First-principles data

Crystal; Space group; System; lab value; Theory; Remark; Result
TiNa2K2Te4; #21; -2% biaxial strain in the (100) plane; -; GGA-PBEsol; -; "energy relative to the unstrained cell 1.458 meV/atom; mean in-plane stress, positive in tension -0.315 GPa"
cinnabar mercury(II) telluride; -; -1% biaxial strain in the (11-20) plane; unstrained HgTe (phase not stated): band gap 0.0 eV (zero-gap material); HSE; -; calculated band gap 1.22 eV
K4H4TeSSe2; #8; -; -; r²SCAN; -; mean distance from the K site to its first shell of neighbours 3.368 Å
Sn2Hf2Se5S3; #8; -; -; rVV10; doubtful; mean electron mass 0.46 electron masses
GeTe3; #123; -; -; r²SCAN; -; volume 29.9 Å³ per atom
NbTaIn2O8; #3; -; -; r²SCAN; -; "hole mass (harmonic mean over directions) 1.996 m_e; highest zone-centre vibration of the computed cell 814.8 cm⁻¹; energy of mixing from InTaO4 and InNbO4 in the P2/c structure -0.043 meV/atom"
PdSr2; #225; -; -; rev-vdW-DF2; without LO-TO splitting; top optical phonon 130 cm⁻¹
Re2NbZr; #123; +3.38% shear strain between [100] and [001]; -; GGA-PBEsol; -; calculated band gap 0.00 eV
Zn2NbTi; #123; -; -; PET-MAD-S 1.6 (machine-learned potential); -; energy of formation -0.21 eV per atom
gallium(III) antimonide; -; +6.75% shear strain between [110] and [001]; -; GGA-PBEsol; -; "energy relative to the unstrained cell 15.35 meV/atom; shear stress 2.521 GPa"
GeBi2Se4; #166; at 1.5 GPa; -; HSE; -; calculated smallest direct gap 0.705 eV
AlSCl; #156; +1% uniaxial strain along [1-100]; -; LDA; -; volume 22.0 Å³ per atom
Mg2SCl2; P-3m1; -; -; r2SCAN+D3(BJ); doubtful: two programs disagree under rev-vdW-DF2; lattice thermal conductivity along the c axis at 300 K 1.463 W/(m K)
NaAgZnSnS4; I-4; -; -; r²SCAN; without LO-TO splitting; top optical phonon 342 cm⁻¹
wurtzite InAs; P63mc; -; InAs (wurtzite, P63mc): band gap 0.44 eV (nanostructure, 300 K, polarized photocurrent spectroscopy); sX-LDA; doubtful: the gap is so narrow that the bands may be crossed or inverted; calculated smallest direct gap 0.115 eV
GaIn3Se2S2; #8; -; -; HSE06+D3(BJ); -; calculated band gap 1.90 eV
Co2LaB2; #139; at 3 GPa; -; optB88-vdW; -; density of states within about 0.2 eV of the Fermi level 0.431 states/eV per atom
LuScO3; P21/m; -; -; GGA-PBEsol; without LO-TO splitting; top optical phonon 602 cm⁻¹
Zn3Rh2IrZr3; #189; -; -; GGA-PBEsol; -; energy of formation -0.61 eV per atom
Zr2AlIn; I4/mmm; -; -; r²SCAN; -; "resistivity from phonons at 300 K (in the basal plane) 15.74 μΩ cm; resistivity from phonons at 300 K (along c) 39.19 μΩ cm; electron-phonon coupling constant λ 0.388; electrons' mean free path at 300 K 7.375 nm"
Ti2ZnN; P63/mmc; +2% biaxial strain in the (0001) plane; -; HSE; -; volume 13.4 Å³ per atom
MgRh3In2; P-3m1; -; -; MACE-MPA-0 (machine-learned potential); -; "shear modulus (Hill average) 58.27 GPa; Young's modulus (Hill average) 152.5 GPa; elastic constant C11 224.7 GPa; elastic constant C12 93.46 GPa; elastic constant C13 77.19 GPa; elastic constant C33 250.4 GPa"
ZnMn3S2Te2; #6; +1.2% shear strain between [001] and [010]; -; GGA-PBEsol; -; net moment 0.00 μB per atom
ScZnAlO4; R3m; -1.2% uniaxial strain along [0001]; -; GGA-PBEsol; -; "energy relative to the unstrained cell 1.175 meV/atom; uniaxial stress, positive in tension -2.672 GPa"